First-principles data

We ran rVV10 on a sheet of Zr2PtS3Se3 and found that its electron affinity is 4.97 eV.
When InAu$_3$O$_2$ [Pmma] is calculated with r²SCAN+D3(BJ), the density of states within about 0.4 eV of the Fermi level is 0.178 states/eV per atom.
We ran rev-vdW-DF2 on SnGeSb$_8$Se$_{14}$ [P2/m] and found that its volume is 26.6 Å³ per atom.
We ran PBE on CdZnS2 [R3m] and found that its hole mass (harmonic mean over directions) is 0.353 m_e.
When Zn$_2$GeSiN$_4$ [Pc] (-1.5% uniaxial strain along [001], other dimensions held) is calculated with LDA, the calculated smallest direct gap is 2.842 eV.
We ran LDA on Bi$_2$CdS$_4$ [I-42d] (at 8 GPa) and found that its volume is 19.6 Å³ per atom.
When pyrite-type CdS$_2$ is calculated with PBEsol, the lattice constant a is 6.286 Å, the density is 4.721 g/cm³, the mean distance to the nearest neighbour is 2.277 Å, the shortest distance from Cd to its first shell of neighbours is 2.681 Å and the longest distance from Cd to its first shell of neighbours is 2.681 Å. As measured, it has a = 6.303 Å (powder).
When ordered Cd$_{0.75}$Zn$_{0.25}$Se [P3m1] (+3% shear strain between [11-20] and [1-100]) is calculated with GLLB-SC, the electron effective mass is 0.10 electron masses.
We ran r²SCAN on Sr$_2$ZrNbO$_6$ [P4/mmm] and found that its formation energy is -3.30 eV per atom.
We ran PBEsol on InGaAl2N4 [Pm] (-1.2% biaxial strain in the (010) plane) and found that its electron effective mass is 0.20 electron masses.
We ran PBEsol on SnGeTe2 [Cm] and found that its lattice constant a is 7.508 Å, its lattice constant b is 4.301 Å, its lattice constant c is 7.477 Å, its density is 6.508 g/cm³, its mean distance to the nearest neighbour is 2.928 Å and its β of the conventional cell is 109.3 °.
We ran PBE on HfZrNbN$_3$ [P-3m1] (+1.5% biaxial strain in the (0001) plane) and found that its density of states within about 0.4 eV of the Fermi level is 0.351 states/eV per atom.
We ran MS2 on rock-salt hafnium nitride (at 8 GPa) and found that its volume is 11.1 Å³ per atom. Measurements on HfN (Fm-3m) at ambient pressure find a volume of 11.53 Å³/atom (diffraction).
When AgBiCl$_4$ [C2/m] is calculated with PBE+D3 (remark: doubtful: it includes the strain energy of another functional's geometry), the formation energy is -0.87 eV per atom.
When CoSbO$_4$ [I-4m2] (+1.6% biaxial strain in the (100) plane, other dimensions held) is calculated with PBE (remark: doubtful), the largest spin moment on one atom is 0.951 μB.
We ran PBE on GaAlP2 [P-4m2] (+1% biaxial strain in the (001) plane) and found that its volume is 21.1 Å³ per atom.